First-principles data

Compound & Space group & System & Method & Remark & Result & lab value \\
\hline
cubic VGaF3 & Pm-3m, No. 221 & - & MS1 & doubtful: it includes the strain energy of another functional's geometry & heat of formation -2.23 eV per atom & - \\
orthorhombic TiPdGe & Pnma, No. 62 & +1% uniaxial strain along [001] & DFT (PBEsol) & - & energy difference ΔE with respect to the unstrained lattice 1.033 meV atom⁻¹; uniaxial stress σ (positive in tension) 2.196 GPa & - \\
tetragonal CoNi5Cu4 & P4/mmm, No. 123 & - & DFT-LDA & doubtful & near-EF spin polarization -31.06 % & - \\
MgZn4SSe4 & R3m & +1.5% biaxial strain in the (10-10) plane & HSE06 hybrid DFT & - & calculated E_gap 2.43 eV & - \\
Ru2Co5Ni3 & P3m1 & - & PET-OMat-S (machine-learned potential) & - & heat of formation 0.10 eV per atom & - \\
monoclinic La4WAs2Te & P2/m, No. 10 & - & r2SCAN meta-GGA & - & mean atomic volume 30.5 Å^3/atom & - \\
orthorhombic Cs2MgIBr3 & Immm, No. 71 & at 1.5 GPa & SCAN0 & - & optical reflectance for 589 nm light 7.255 %; index of refraction n for 589 nm light 1.737; optical extinction coefficient at a wavelength of 589 nm 0.000; index of refraction n for 193 nm light 2.111; optical extinction coefficient at a wavelength of 193 nm 0.101 & - \\
tetragonal NpIr2Si2 & P4/nmm, No. 129 & - & DFT (PBEsol) & not the ground state & mean atomic volume 16.3 Å^3/atom & - \\
monoclinic InBiSb2S3Te3 & Cm, No. 8 & Cm order with 67% unlike pairs & HSE06+D3(BJ) & - & calculated E_gap 0.81 eV & - \\
Co3AuSn2 & P-3m1 & no spin & mTASK & - & N(E) within ~0.4 eV of EF 0.843 states/eV per atom & - \\
orthorhombic YAlGeO5 & Pbam, No. 55 & +4.5% biaxial strain in the (010) plane & DFT (PBEsol) & - & calculated E_gap 3.67 eV & - \\
P4SO6 & P21/c & at 3 GPa & HSE06+D3(BJ) & - & calculated direct band gap 4.036 eV; direction-averaged hole mass mh (harmonic mean) 0.654 m₀ & - \\
trigonal Fe7Ni2 & P-3m1, No. 164 & +3.6% biaxial strain in the (0001) plane & r2SCAN meta-GGA & - & N(E) within ~0.2 eV of EF 0.573 states/eV per atom; near-EF spin polarization -54.33 %; maximum site-projected spin moment 3.083 Bohr magnetons; element-resolved orbital moment for the most magnetic element 0.050 Bohr magnetons; energy difference ΔE with respect to the unstrained lattice 33.95 meV atom⁻¹; average in-plane stress (tensile positive) 12.29 GPa & - \\
Rh & Fm-3m & +2% uniaxial strain along [110] & MEAM (force field) & - & energy difference ΔE with respect to the unstrained lattice 6.557 meV atom⁻¹; uniaxial stress σ (positive in tension) 7.448 GPa & - \\
triclinic C2H18CdN2O12S2 & P-1, No. 2 & at 1.5 GPa & rVV10 & - & maximum first-shell bond length around cadmium 2.314 angstrom; relative change in volume ΔV/V0 -3.874 % & - \\
monoclinic InScGe2O7 & C2, No. 5 & - & revTPSS & - & average electron effective mass 0.36 m₀ & - \\
PdGe & Cmcm & - & PET-MAD-S 1.6 (machine-learned potential) & - & mean atomic volume 17.0 Å^3/atom & PdGe (Pnma): volume = 15.75 Å³/atom (diffraction) \\
tetragonal V3Rh2Pt & P4/mmm, No. 123 & - & rSCAN & - & mean atomic volume 13.6 Å^3/atom & - \\
rhombohedral LaTaP2 & R-3m, No. 166 & - & AM05 & - & heat of formation -1.10 eV per atom & - \\
Ca5O4Se & C2/m & - & SevenNet-l3i5 (machine-learned potential) & - & Hill shear modulus 39.78 GPa; Young's modulus (Voigt–Reuss–Hill average) 96.76 GPa; VRH Poisson's ratio 0.216; speed of sound (longitudinal, polycrystalline) 5.776 km/s; transverse wave speed cT in a polycrystalline solid 3.476 km/s; Debye temperature derived from elastic moduli 442.4 K & - \\
MnFe3Pd3Ni & Pmm2 & at 4 GPa & r2SCAN meta-GGA & - & unit-cell edge length a 2.702 angstrom; unit cell dimension b 3.616 angstrom; cell length c 10.75 angstrom; calculated density 9.495 g cm⁻³; average nearest-neighbor distance ⟨dNN⟩ 2.597 angstrom; smallest first-neighbour distance of iron 2.549 angstrom & - \\
hexagonal CeNi3B2 & P6/mmm, No. 191 & - & r2SCAN meta-GGA & - & mean atomic volume 11.3 Å^3/atom & - \\
tetragonal Ba2ZrGeO6 & P4/mmm, No. 123 & P4/mmm order with 67% unlike pairs & HSE06+BSE & - & index of refraction n at a wavelength of 589 nm accounting for electron-hole attraction 2.142 & - \\
Mo2CrMn & Fm-3m & - & WC & - & N(E) within ~0.2 eV of EF 1.028 states/eV per atom; ⟨vF⟩ 3.162 10⁵ m/s & - \\